ThZr$_{2}$S$_{4}$ (thorium zirconium sulfide) in P2/m was studied in r²SCAN, where its formation energy from the elements equals -1.93 eV atom⁻¹. Within r²SCAN, CaCd$_{3}$O$_{4}$ (calcium cadmium oxide) in Cmmm is found to have a formation energy from the elements of -1.76 eV atom⁻¹. Within r²SCAN+rVV10, Al(OH)$_{2}$F·2H$_{2}$O in Pnnm is found to have a formation energy from the elements of -1.71 eV atom⁻¹. LiTlSe$_{2}$ (lithium thallium selenide) in I$\bar{4}$2d was studied in r²SCAN+rVV10, where its formation energy from the elements equals -0.72 eV atom⁻¹. K$_{4}$Ta$_{6}$O$_{17}$ (potassium tantalum oxide) in Amm2 was studied in r²SCAN, where its formation energy from the elements equals -2.96 eV atom⁻¹. ordered Y$_{2}$NiGe$_{1.5}$Si$_{1.5}$ in P6/mmm was studied in r²SCAN, where its formation energy from the elements equals -0.85 eV atom⁻¹. EuCu$_{4}$Al$_{8}$ intermetallic in I4/mmm was studied in r²SCAN, where its formation energy from the elements equals -0.32 eV atom⁻¹. Be3Al4O9 in Cm was studied in r²SCAN, where its formation energy from the elements equals -3.09 eV atom⁻¹. GdPdPb intermetallic in P$\bar{6}$2m was studied in GGA-PBE, where its formation energy from the elements equals -0.72 eV atom⁻¹. RbFeO2 in I-42d was studied in HSE, where its formation energy from the elements equals -1.75 eV atom⁻¹. CrHfTaO$_{6}$ (chromium hafnium tantalum oxide) in P312 was studied in GGA-PBE, where its formation energy from the elements equals -2.77 eV atom⁻¹. Li$_{2}$O$_{6}$SiTe in C222$_{1}$ was studied in r²SCAN+rVV10, where its formation energy from the elements equals -2.10 eV atom⁻¹. CsCd$_{2}$Zn$_{2}$Sb$_{3}$ (cesium cadmium zinc antimonide) in P6$_{3}$/mmc was studied in r²SCAN+rVV10, where its formation energy from the elements equals -0.22 eV atom⁻¹. K$_{4}$Pt$_{5}$In$_{3}$ intermetallic in Amm2 was studied in r²SCAN, where its formation energy from the elements equals -0.32 eV atom⁻¹. Within r²SCAN+U, NiCoFeO4 in P4122 is found to have a formation energy from the elements of -1.37 eV atom⁻¹. LaIrSe$_{3}$ (lanthanum iridium selenide) in Pnma was studied in r²SCAN, where its formation energy from the elements equals -1.21 eV atom⁻¹. Within r²SCAN+U, Mn2Cr5O12 in P-1 is found to have a formation energy from the elements of -2.13 eV atom⁻¹. Within r²SCAN, La$_{4}$O$_{5}$ (lanthanum oxide) in P$\bar{3}$m1 is found to have a formation energy from the elements of -3.38 eV atom⁻¹. Within r²SCAN, BaScCu$_{2}$P$_{2}$ (barium scandium copper phosphide) in P$\bar{3}$m1 is found to have a formation energy from the elements of -0.92 eV atom⁻¹. Ta$_{2}$Nb$_{4}$Si$_{3}$ (tantalum niobium silicide) in I4/mcm was studied in GGA-PBE, where its formation energy from the elements equals -0.58 eV atom⁻¹. PbPt$_{3}$Se$_{5}$ (lead platinum selenide) in P31m was studied in r²SCAN, where its formation energy from the elements equals -0.42 eV atom⁻¹. Measurements on Y2Cu2O5 (Pna21) find a formation enthalpy of -2210 kJ/mol (powder, 298.15 K). Y$_{2}$Cu$_{2}$O$_{5}$ (yttrium copper oxide) in Pna2$_{1}$ was studied in r²SCAN, where its formation energy from the elements equals -2.46 eV atom⁻¹. Within r²SCAN, B$_{2}$KSi in I4/mmm is found to have a formation energy from the elements of -0.04 eV atom⁻¹. Pb$_{2}$LuNbO$_{6}$ (lead lutetium niobium oxide) in R3 was studied in r²SCAN, where its formation energy from the elements equals -2.52 eV atom⁻¹. Within r²SCAN, MnRuH$_{2}$ (manganese ruthenium hydride) in R$\bar{3}$m is found to have a formation energy from the elements of -0.04 eV atom⁻¹. Within r²SCAN+U, Ba4CrOsTc2O12 in P4/mmm is found to have a formation energy from the elements of -2.46 eV atom⁻¹. U$_{4}$Al$_{13}$ intermetallic in Im$\bar{3}$m was studied in GGA-PBE, where its formation energy from the elements equals -0.12 eV atom⁻¹. Within r²SCAN, URuAl intermetallic in P$\bar{6}$2m is found to have a formation energy from the elements of -0.47 eV atom⁻¹. Within r²SCAN+rVV10, CuTa2NbSe6 in P6322 (no spin) is found to have a formation energy from the elements of -0.85 eV atom⁻¹. Within r²SCAN, Ba$_{5}$GeO$_{3}$ in C2/c (spin-restricted) is found to have a formation energy from the elements of -1.97 eV atom⁻¹. SiNH in Pca21 was studied in r²SCAN, where its formation energy from the elements equals -0.74 eV atom⁻¹. Within r²SCAN+U, Ti$_{2}$TcO$_{6}$ (titanium technetium oxide) in Imm2 is found to have a formation energy from the elements of -2.73 eV atom⁻¹.